First-principles data

According to PET-MAD-S 1.6 (machine-learned potential), monoclinic ordered InP₀.₆As₀.₄ (Cm) has an average volume per atom of 26.8 Å³ per atom. At the DFT (PBEsol) level, tetragonal In₃As₂Sb (I4̄m2) shows an average volume per atom of 30.1 Å³ per atom. At the DFT (PBE) level, orthorhombic MoCr₂Si (Ama2) shows an average volume per atom of 12.7 Å³ per atom. At the MACE-MPA-0 (machine-learned potential) level, orthorhombic TlAgTe (Pnma) shows an average volume per atom of 29.4 Å³ per atom. In the lab, it shows a volume of 27.63 Å³/atom (diffraction). According to DFT (PBEsol), MgBe5B4O12 (P2/m) has an average volume per atom of 7.3 Å³ per atom. According to LAK, rock-salt LaTe has an average volume per atom of 35.9 Å³ per atom. Experimentally, LaTe (Fm-3m) has a volume of 33.11 Å³/atom (diffraction). According to PET-OMat-S (machine-learned potential), trigonal Sn₂AuPd₂ (P3m1) has an average volume per atom of 20.2 Å³ per atom. According to PET-OMAD-S (machine-learned potential), orthorhombic CrLi₂O₄ (Cmcm) has an average volume per atom of 10.6 Å³ per atom. Experimentally, CrLi2O4 (R-3) has a volume of 12.68 Å³/atom (diffraction). According to MACE-MPA-0+D3(BJ) (machine-learned potential), Ba4TeSe3 (Pm-3m) has an average volume per atom of 37.7 Å³ per atom. At the PBE+D3(BJ) level, monoclinic W₂MoNbS₃Se₅ (Pm) shows an average volume per atom of 19.2 Å³ per atom. According to DFT-LDA, monoclinic Na₃Cl₂Br (C2/m) has an average volume per atom of 21.9 Å³ per atom. According to LAK, zinc-blende InSb (F4̄3m) has an average volume per atom of 37.5 Å³ per atom. In experiments on it, the volume is 34.12 Å³/atom (diffraction). According to DFT (PBEsol), α-cristobalite SiO₂ (P4₁2₁2) has an average volume per atom of 14.7 Å³ per atom. Experiment gives it a volume of 14.11 Å³/atom (10 K, diffraction). At the DFT (PBEsol) level, orthorhombic CoMnP (Pnma) shows an average volume per atom of 10.8 Å³ per atom. Experimentally, it has a volume of 11.64 Å³/atom (diffraction). According to optB88-vdW, SnPbGe2Se4 (P4/mmm) has an average volume per atom of 26.9 Å³ per atom. At the PET-OMat-S (machine-learned potential) level, orthorhombic ordered PdGe₀.₅Si₀.₅ (Pmc2₁) shows an average volume per atom of 15.9 Å³ per atom. According to MACE-MPA-0 (machine-learned potential), KLiNb2O6 (R3) has an average volume per atom of 13.3 Å³ per atom. At the PET-OMat-S+D3(BJ) (machine-learned potential) level, Ag2AlGaSe2Te2 (C2) shows an average volume per atom of 27.2 Å³ per atom. At the DFT (PBE) level, monoclinic Ga₂In₂SbAs₃ (Pm) shows an average volume per atom of 28.3 Å³ per atom. According to DFT (PBEsol), orthorhombic V₂HfNbO₈ (C222) has an average volume per atom of 12.1 Å³ per atom. According to DFT (PBE), GeSiN2O (Cm) has an average volume per atom of 13.1 Å³ per atom. At the DFT-LDA level, zinc-blende Si₀.₅Ge₀.₅ shows an average volume per atom of 20.8 Å³ per atom. According to r2SCAN meta-GGA, triclinic CdCa₃C₄O₁₂ (P1̄) has an average volume per atom of 12.3 Å³ per atom. At the DFT (PBEsol) level, zinc-blende ScN (F4̄3m) shows an average volume per atom of 14.2 Å³ per atom. In the lab, ScN (Fm-3m) shows a volume of 11.46 Å³/atom (diffraction). According to PET-OMat-S (machine-learned potential), cubic NiMoSi (F4̄3m) has an average volume per atom of 14.5 Å³ per atom. At the SevenNet-0 (machine-learned potential) level, Fe2CoNi (Pmmm) shows an average volume per atom of 11.4 Å³ per atom. At the r2SCAN+D3(BJ) level, monoclinic PtHfS₂Se₂ (Pm) shows an average volume per atom of 21.8 Å³ per atom. At the r2SCAN+D3(BJ) level, monoclinic Bi₃SbS₂TeSe₃ (Cm) shows an average volume per atom of 28.5 Å³ per atom. At the DFT (PBEsol) level, InGa2Al3As2P4 (Cm) shows an average volume per atom of 21.9 Å³ per atom. At the DFT (PBEsol) level, vacancy-ordered double perovskite SnCs₂Br₆ shows an average volume per atom of 35.1 Å³ per atom. According to DFT (PBEsol), monoclinic GaAlSc₄N₆ (Cm) has an average volume per atom of 10.5 Å³ per atom. According to PET-MAD-S 1.6 (machine-learned potential), monoclinic InGa₂Y₃N₆ (Cm) has an average volume per atom of 12.8 Å³ per atom.